DFT results

With GGA-PBEsol, we obtain for the (100) surface of IrPtSi₂ (space group #31) (7.1 Å film) a work function Φ of 4.97 eV.

Calculations on the (010) surface of CoFeNi (space group #44) (5.3 Å film) with GGA-PBE yield a density of states within about 0.2 eV of the Fermi energy of 1.192 states/eV per atom, a spin polarization around the Fermi energy of -71.85 % and a maximum spin magnetic moment on a single atom of 2.955 μB.

Calculations on HfTiGe2Si2 (space group C2) with SevenNet-l3i5 (machine-learned potential) yield a bulk modulus B of 109 GPa.

Calculations on the neutral Cdᵢ defect in Cd₄SeTe₃ (space group #215) (32-atom cell) with HSE (remark: doubtful) yield a net spin magnetic moment per cell of 0.000 μB.

Calculations on the neutral V_Ru defect in Al₂RhRu (space group #123) (32-atom cell, from the pure elements) with GGA-PBEsol yield a ΔE_f of 1.83 eV.

With PET-OMAD-S (machine-learned potential), we obtain for the (100) surface of AuPd (space group #129) (5.7 Å film) a surface energy γ of 1.49 J/m2.

With HSEsol, we obtain for the (100) surface of ZrTiO4 (space group I-4m2) (5.8 Å film) an EA of 3.59 eV.

Calculations on Ta3Mn3Sb2 (space group Pmm2) with r²SCAN yield a density of states within about 0.4 eV of the Fermi energy of 0.799 states/eV per atom, a spin polarization around the Fermi energy of 2.60 % and a maximum spin magnetic moment on a single atom of 3.240 μB.

Calculations on the neutral Ga_P defect (site 1 of 4) in Ga₅In₂P₇ (space group #44) (28-atom cell, from the pure elements) with r²SCAN yield a ΔE_f of 2.41 eV.

Calculations on the neutral V_Pb defect (site 1 of 2) in CsF₆Pb₂Tl (space group #146) (30-atom cell) with HSE06@PBE yield a theoretical max. energy gap near E_F of 2.704 eV and a theoretical HOMO-LUMO energy gap ΔE_HL of 1.569 eV.

With rev-vdW-DF2, we obtain for a sheet of 1T-SnSe2 (space group P-3m1) (2 layers) a harmonic average of the effective mass of holes over crystal directions of 0.331 m_e.

With GGA-PBE, we obtain for Se substituting for P in BeY3PS4 (space group P-43m) (1 in 4) a lattice parameter a of 5.885 Å, a ⟨d⟩ from the doped site to its 10 NNs of 3.027 Å and a ΔV/V (per-atom volumes) of 0.657 %.

Calculations on the Bi_Te defect (site 4 of 5) in STe₅Zr₃ (space group #156) (1 in 20) with PBE+D3(BJ) yield a lattice parameter a of 3.816 Å, a c of 19.40 Å, a ⟨d⟩ from the doped site to its 3 NNs of 3.034 Å and a ΔV/V (per-atom volumes) of -0.516 %.

With GGA-PBEsol, we obtain for a (101̄0) slab of GeMnPd (about 10 Å thick, with Ni for the outermost Pd) an average nearest-neighbor distance of 2.462 Å, a thickness excluding van der Waals radii of 8.297 Å and a minimum distance d_min from a substitution site to any atom in the rest of the slab of 2.293 Å.

Calculations on C₂Cs₂Pt (space group #164) with HSE06@PBE yield a theoretical E_g of 1.97 eV.

Calculations on the (11-20) surface of KTlBr2 (space group P-3m1) (9.0 Å film) with HSE06@PBE yield an ionization energy of 6.15 eV.

Calculations on the neutral V_S defect (next to 2 Hf and 1 Zr) in Hf₂S₈TiZr (space group #10) (24-atom cell) with PBE+D3(BJ) (remark: doubtful: the moment doesn't fit the electron count, so bands are partly filled on this k-mesh) yield a net spin magnetic moment per cell of 1.112 μB and a maximum spin magnetic moment on a single atom of 0.194 μB.

Calculations on Li₄Nb₃O₁₂Ta (space group #146) with MACE-MPA-0 (machine-learned potential) yield a S-wave velocity of the polycrystalline material of 3.332 km s⁻¹ and a Debye temperature from elastic constants of 495.0 K.

Calculations on HfSi₈Ti₃ (space group #21) with r²SCAN yield a lattice parameter a of 4.846 Å, a unit-cell edge length b of 8.618 Å and a c of 8.337 Å.

With DFT-LDA, we obtain for a free-standing 2D crystal of IIn₂Sb (space group #186) (3 layers) (remark: doubtful) an ionization energy of 4.43 eV.

With DFT-LDA, we obtain for the (001) surface of rock-salt KCl (space group Fm-3m) (12.5 Å film) an ionization energy of 6.44 eV. When KCl (Fm-3m) is measured, the ionisation energy is 8.6 eV (slow-electron absorption).

With PBE+D3(BJ), we obtain for NbS₇SeTaW₂ (space group #6) an atomic volume of 18.3 Å3/atom.

With r²SCAN, we obtain for Cd₅Mg₂O₈Zn (space group #8) a m_e* of 0.19 m_e.

With r²SCAN, we obtain for AlInO₃ (space group #194) a lattice parameter a of 3.253 Å and a c of 11.88 Å.

Calculations on WMoSTe3 (space group C2/m) with DFT-LDA yield a m_e* of 0.49 m_e.

Calculations on Cd₂HgMg₂Se₄Te (space group #5) with r²SCAN yield an avg. distance from Te to its 4 NNs of 2.794 Å and an avg. distance from Se to its 4 NNs of 2.638 Å.

With GGA-PBE, we obtain for SbSn (space group #71) an atomic volume of 29.6 Å3/atom. In experiments on SbSn (Fm-3m), the volume is 28.79 Å³/atom (diffraction).

With PET-OMat-S (machine-learned potential), we obtain for B₃C₂Hf₂Nb₄ (space group #5) a bulk modulus B of 198 GPa.

Calculations on the (100) surface of N₂SnSr (space group #129) (8.0 Å film) with TPSS yield an EA of 3.39 eV.

With GGA-PBE, we obtain for RhIrO4 (space group Cmmm) an atomic volume of 10.8 Å3/atom.

Calculations on the (100) surface of Al₃As₂N (space group #119) (7.5 Å film) with GGA-PBE yield an ionization energy of 4.68 eV.

Calculations on MgZn2S3 (space group Cc) with DFT-LDA yield a shortest nearest-neighbor distance of 2.295 Å.